When ReO3-type scandium fluoride is calculated with hybrid DFT (HSE06), the computed E_gap is 8.79 eV. As measured, BiB3O6 (C2) has a static permittivity of 12 (α, single crystal, 298 K, eps11 component, constant stress, impedance method). We ran DFT (PBE) on BIBO (bismuth triborate) (remark: it relaxed far from the starting structure) and found that its static dielectric constant κ is 8.3. As measured, Li2SiO3 (Cmc21) has a volume of 9.83 Å³/atom (298 K, diffraction). We ran HSE06+D3 on orthorhombic lithium metasilicate (space group Cmc21) and found that its V/N is 9.4 Å³ per atom. Experimentally, AgInS2 (I-42d) has a = 5.828, c = 11.19 Å (chalcopyrite, 298 K, low-temperature form). When chalcopyrite silver indium sulfide (space group I-42d) is calculated with r2SCAN+D4, the a-axis lattice constant is 5.875 Å and the unit cell dimension c is 11.270 Å. When YTe3 (Cmcm) is measured, the Debye temperature is 184 K (in the charge-density-wave state, from the low-temperature heat capacity, on a single crystal). When YTe3 (space group Cmcm) is calculated with HSEsol, the θ_Debye is 206 K. As measured, Tb3Fe5O12 (Ia-3d) has a volume of 12.02 Å³/atom (diffraction). We ran rev-vdW-DF2 on cubic terbium iron garnet (space group Ia-3d) and found that its V/N is 11.8 Å³ per atom. We ran r2SCAN+D3 on Nowotny–Juza lithium zinc phosphide and found that its ΔHf is -0.67 eV/atom. Experiment gives CeRu4P12 (Im-3) a band gap of 0.08 eV (filled skutterudite, NMR). When CeRu4P12 (space group Im-3) is calculated with PBE0, the computed direct gap Eg^dir is 0.89 eV.